Computed values

formula  space group  system  method  remark  result  experiment
body-centered cubic potassium  -  -  WC  -  density of states within about 0.2 eV of the Fermi energy 0.722 states/eV per atom; mean Fermi velocity ⟨vF⟩ 8.480 10⁵ m/s  -
tetragonal Ruddlesden-Popper Sr3Hf2O7  I4/mmm, No. 139  -  DFT (r2SCAN)  -  ρ 6.934 g cm⁻³; average nearest-neighbor distance 2.184 Å; a-axis lattice constant 4.095 Å; c lattice constant 20.90 Å; mean Hf-site bond distance (CN = 6) 2.055 Å  -
TaNb2B2  P4/mbm  +3% biaxial strain in the (001) plane  DFT (r2SCAN)  -  density of states within about 0.2 eV of the Fermi energy 0.302 states/eV per atom; E_strained − E_unstrained 37.33 meV atom⁻¹; average in-plane stress (tensile positive) 15.01 GPa  -
Sn2GeSiO8  Cmm2  -  HSE06@PBE  -  theoretical VBM–CBM gap 2.93 eV  -
rhombohedral ordered Sn0.5Ge0.5Te  R-3m, No. 166  -  HSE06@PBE  -  theoretical smallest direct gap 0.410 eV  -
monoclinic diiodine pentoxide (I2O5)  P21/c, No. 14  -  DFT (r2SCAN)  -  a-axis lattice constant 11.04 Å; lattice parameter b 5.068 Å; c lattice constant 8.229 Å; ρ 5.045 g cm⁻³; average nearest-neighbor distance 1.816 Å; conventional unit cell angle β 107.3 degrees  a = 11.036, b = 5.063, c = 8.135 Å (diffraction, on the paper's own axes), density = 4.98 g/cm³ (298 K)
monoclinic TaNbO5  P21/m, No. 11  -  DFT (PBEsol)  -  mean atomic volume 13.8 Å³/atom  -
chalcopyrite silver thiogallate  -  -  HSE06@PBE  -  theoretical smallest direct gap 2.147 eV  band gap = 2.76 eV (chalcopyrite)
tetragonal ordered Cs0.6Na0.4Cl  P4/mmm, No. 123  -  DFT-LDA  doubtful  directionally averaged hole effective mass (harmonic mean) 1.596 m₀  -
In4P3As  Amm2  -2% uniaxial strain along [001]  HSE06@PBE  -  theoretical smallest direct gap 0.992 eV  -
orthorhombic ordered Ge1.5Si1.5N4  Imm2, No. 44  +3% (001) biaxial strain, out-of-plane dimension fixed  DFT-LDA  -  average nearest-neighbor distance 1.875 Å; smallest first-neighbour distance of germanium 1.879 Å; longest Ge–neighbour distance in the first coordination sphere 2.015 Å  -
NaNbO3  R3c  -0.75% uniaxial strain along [0001]  DFT (PBE)  -  mean atomic volume 12.3 Å³/atom  unstrained NaNbO3 (R3c): volume = 11.93 Å³/atom (84 K, diffraction)
orthorhombic FeCdIn8  C222, No. 21  +5.4% shear, axes [010] and [100]  DFT (PBEsol)  -  density of states within about 0.2 eV of the Fermi energy 0.576 states/eV per atom; spin polarisation in the vicinity of the Fermi level -29.92 %; largest atomic spin magnetic moment 1.761 Bohr magnetons; E_strained − E_unstrained 2.755 meV atom⁻¹; shearing stress (τ) 0.568 GPa  -
rhombohedral WCoNiPdSi8  R3m, No. 160  -  DFT (PBE)  -  theoretical VBM–CBM gap 0.00 eV  -
Al3AsSb2  P3m1  -3% biaxial strain in the (11-20) plane  DFT (PBEsol)  doubtful: it includes the strain energy of another functional's geometry  E_strained − E_unstrained 4.577 meV atom⁻¹  -
ZrReS4  P-6m2  -  PBE+D3(BJ)  -  mean atomic volume 19.3 Å³/atom  -
monoclinic ordered Sn0.5Ge0.5Se2  P21/c, No. 14  -0.8% uniaxial deformation along [010]  PET-OMat-S (machine-learned potential)  -  E_strained − E_unstrained 0.205 meV atom⁻¹; uniaxial stress (tension positive) -0.290 GPa  -
hexagonal ordered K0.5Li0.5Se  P63/mmc, No. 194  -  MACE-MPA-0+D3(BJ) (machine-learned potential)  without LO-TO splitting  maximum zone-center phonon frequency (no LO-TO splitting) 226 cm^-1  -
trigonal Sn2GeTe3  P-3m1, No. 164  -  DFT-LDA  doubtful: the gap is so narrow that the bands may be crossed or inverted  theoretical smallest direct gap 0.141 eV  -
rhombohedral MoCoAl10  R-3, No. 148  biaxial ε∥ = +1.6%, (0001) plane  DFT (PBEsol)  -  strain along the (0001) plane normal -1.014 %  -
C11b molybdenum disilicide  -  biaxial ε∥ = -0.75%, (110) plane  MACE-MPA-0 (machine-learned potential)  without LO-TO splitting  maximum zone-center phonon frequency (no LO-TO splitting) 394 cm^-1  unstrained MoSi2 (I4/mmm): highest zone-centre phonon = 440 cm⁻¹ (Raman scattering)
rhombohedral Ga2NAs  R3m, No. 160  -  optB88-vdW  -  density of states within about 0.2 eV of the Fermi energy 0.135 states/eV per atom  -
orthorhombic SnSi2Ge3  Imm2, No. 44  biaxial ε∥ = -1.2%, (001) plane  RPBE  -  theoretical smallest direct gap 0.421 eV  -
trigonal ordered Cd0.875Zn0.125Se  P3m1, No. 156  -  DFT (r2SCAN)  -  a-axis lattice constant 4.294 Å; c lattice constant 28.20 Å; ρ 5.472 g cm⁻³; average nearest-neighbor distance 2.618 Å  -
Hg2Ge2N3Cl3  R3  -  PET-OMAD-S (machine-learned potential)  -  mean atomic volume 17.0 Å³/atom  -
BePbF4  Pnma  -  DFT (r2SCAN)  -  average electron effective mass 0.81 m₀  -
cubic BiSn  Fm-3m, No. 225  +1% uniaxial deformation along [110]  PET-OMAD-S (machine-learned potential)  -  E_strained − E_unstrained 0.349 meV atom⁻¹; uniaxial stress (tension positive) 0.368 GPa  -
monoclinic ordered Ga2S1.5Te1.5  C2/m, No. 12  -  rVV10  -  enthalpy of formation -0.32 eV per atom  -
monoclinic HfTa5C6  C2/m, No. 12  +1.5% shear, axes [010] and [001]  DFT (PBE)  -  average nearest-neighbor distance 2.233 Å; smallest first-neighbour distance of hafnium 2.273 Å; longest Hf–neighbour distance in the first coordination sphere 2.293 Å  -
NbMnP  Pnma  -  DFT (PBE)  -  net magnetization 0.36 Bohr magnetons per atom  -
tetragonal NbCo2Ni  P4/mmm, No. 123  -  PET-OMat-S (machine-learned potential)  -  elastic stiffness constant C44 96.51 GPa; Poisson's ratio νH in the Hill approximation 0.348; longitudinal wave velocity of the polycrystalline aggregate 5.405 km s⁻¹; polycrystalline transverse sound velocity 2.607 km s⁻¹; Debye temperature derived from elastic moduli 374.2 K  -
CdZnSe2  R3m  -  DFT (PBEsol)  -  G_Hill 20.21 GPa; Young's modulus E in the Hill approximation 54.22 GPa; elastic stiffness constant C11 86.62 GPa; elastic stiffness constant C12 41.38 GPa; elastic stiffness constant C13 38.97 GPa  -